With HSEsol, we obtain for alpha-quartz silica a theoretical lowest direct band-gap energy E$_{dir}$ of 7.875 eV. As measured, SiO2 (P42/mnm) has an optical gap of 8.75 eV (single crystal, 290 K, optical absorption threshold).